DFT results

| compound | space group | system | theory | remark | result | measured |
|---|---|---|---|---|---|---|
| PdAuSn | I4mm | on the lattice of AgAuSn | AM05 | - | near-Fermi-level density of states (DOS, window half-width ≈ 0.2 eV) 0.381 states/eV per atom | - |
| cubic perovskite PTO | - | - | vdW-DF3-opt1 | - | V/N 12 Å³/atom | PbTiO3 (P4mm): volume = 12.67 Å³/atom (158 K, diffraction) |
| CaBeAsH | No. 156 | - | DSH | - | calculated band gap 2.1 eV | - |
| Sr2BiSbO6 | No. 148 | at 4 GPa | EV93 | - | direction-averaged optical dielectric constant 4.671; polarization-averaged long-wavelength refractive index 2.161; birefringence Δn (ne − no) -0.091 | - |
| ZrFe2Ga | No. 225 | lattice fixed to that of TiFe2Ga | LDA | doubtful: a control may not isolate what it is meant to, or may not be quite as described | net magnetization 0.2 Bohr magnetons per atom | - |
| Cs2Sr2BiAs | P4mm | - | sX-LDA | - | calculated band gap 1.0 eV | - |
| SnTi2S6 | No. 12 | lattice fixed to that of SnTi2Se6 | HLE17 | - | calculated Eg^dir 1.033 eV | - |
| Zn2SnSiAs4 | I-42m | -1.6% biaxial strain in the (001) plane | HSE06 | - | V/N 23 Å³/atom | - |
| KLaSSe | R3m | - | PET-OMat-S (machine-learned potential) | - | C44 17.96 GPa; Poisson's ratio (Voigt–Reuss–Hill average) 0.252; isotropic aggregate VP 3.964 km/s; polycrystalline transverse sound velocity 2.284 km/s; elastic-constant Debye temperature TD 240.0 K | - |
| PtCl3I | C2/m | -2.4% biaxial strain in the (001) plane | LC-ωPBE+SOC | - | calculated Eg^dir 6.153 eV | - |
| ZrPdGa | No. 187 | - | PET-OMat-S (machine-learned potential) | - | B0 117 GPa | - |
| NaAlZrO4 | No. 82 | - | TM | - | V/N 16 Å³/atom | - |